We ran GW (G₀W₀@LDA) on ordered K0.5Li0.5HS in P-4m2 (under an applied pressure of 8 GPa) and found that its calculated band gap is 4.14 eV.
We ran PET-OMat-S (machine-learned potential) on Co3NiSi8 in C2/m (uniaxial [100] strain of +1%) and found that its energy relative to the unstrained cell is 0.682 meV/atom and its uniaxial stress, positive in tension is 1.645 GPa.
We ran PBEsol on Ga2AlBAs4 in R3m (remark: doubtful: the gap is so narrow that the bands may be crossed or inverted) and found that its calculated band gap is 0.12 eV.
When K4SnS4 in P-43m (biaxial ε∥ = -0.75%, (001) plane) is calculated with r²SCAN+D3(BJ), the calculated band gap is 2.21 eV.
When GeSc2Se2Te2 in Imm2 (biaxial ε∥ = -3%, (001) plane) is calculated with LDA, the strain normal to the (001) plane is 0.663 %.
When SnGeN2 in Ima2 (+1.5% biaxial strain in the (001) plane, other dimensions held) is calculated with PBEsol, the mean distance to the nearest neighbour is 1.970 Å, the shortest distance from Sn to its first shell of neighbours is 2.261 Å and the longest distance from Sn to its first shell of neighbours is 2.270 Å.
When MgIn2HfO6 in P-3m1 (+2.25% uniaxial strain along [11-20]) is calculated with r²SCAN, the mean electron effective mass is 0.33 m_e.
We ran PET-MAD-S 1.6 (machine-learned potential) on body-centered cubic V (biaxial ε∥ = +1.5%, (110) plane) and found that its volume is 13.6 Å³/atom. When unstrained V (Im-3m) is measured, the volume is 13.78 Å³/atom (diffraction).